Computed values

Ta2AlC MAX phase, biaxial ε_∥ = -1.2%, (10-10) plane by DFT-PBEsol => volume 13.9 Å³ per atom
monoclinic Ta5Rh (space group #12) by DFT-PBEsol => volume 16.9 Å³ per atom
orthorhombic VRh (space group #65), biaxial ε_∥ = +3%, (100) plane by SevenNet-0 (machine-learned potential) => volume 14.0 Å³ per atom [experiment: unstrained VRh (P4/mmm): volume = 13.58 Å³/atom (diffraction)]
monoclinic KRbNa2ZrTe4 (space group #3) by DFT-HSE06 => volume 44.2 Å³ per atom
orthorhombic InGa3N4 (space group #38), biaxial ε_∥ = -1%, (001) plane by GFN1-xTB (tight binding) => volume 13.7 Å³ per atom
orthorhombic Ti3Ir2ZnGa2Al (space group #38) by r2SCAN+SOC => volume 15.0 Å³ per atom
hexagonal SiO2 (space group #182) by DFT-r2SCAN => volume 15.7 Å³ per atom [experiment: SiO2 (P3221): volume = 12.56 Å³/atom (diffraction)]
rhombohedral LiCaRuGa3 (space group #160) by PET-OMAD-S (machine-learned potential) => volume 17.2 Å³ per atom
rhombohedral LiRuF6 (space group #148) by DFT (LDA) (remark: doubtful: it relaxed to a cell whose proportions differ from the given one's by over 8%) => volume 10.9 Å³ per atom
trigonal TaNbCN (space group #164) by GAM => volume 11.2 Å³ per atom
tetragonal GaAl2P2Sb (space group #119), at 4 GPa by DFT-PBEsol => volume 21.8 Å³ per atom
Sc2TiZn3 (space group Cmmm) by HSE03 => volume 17.8 Å³ per atom